Simulation summary

Compound & Space group & experimental value & Theory & Bulk modulus B$_0$ [GPa] \\
\hline
terbium tetraboride (TbB$_4$) & P4/mbm & bulk modulus = 176.1 GPa (powder, 295 K, diamond-cell XRD to 10 GPa) & PBE & 180 \\
FeCo$_2$NiB$_4$ & Pmm2 & - & r2SCAN & 295 \\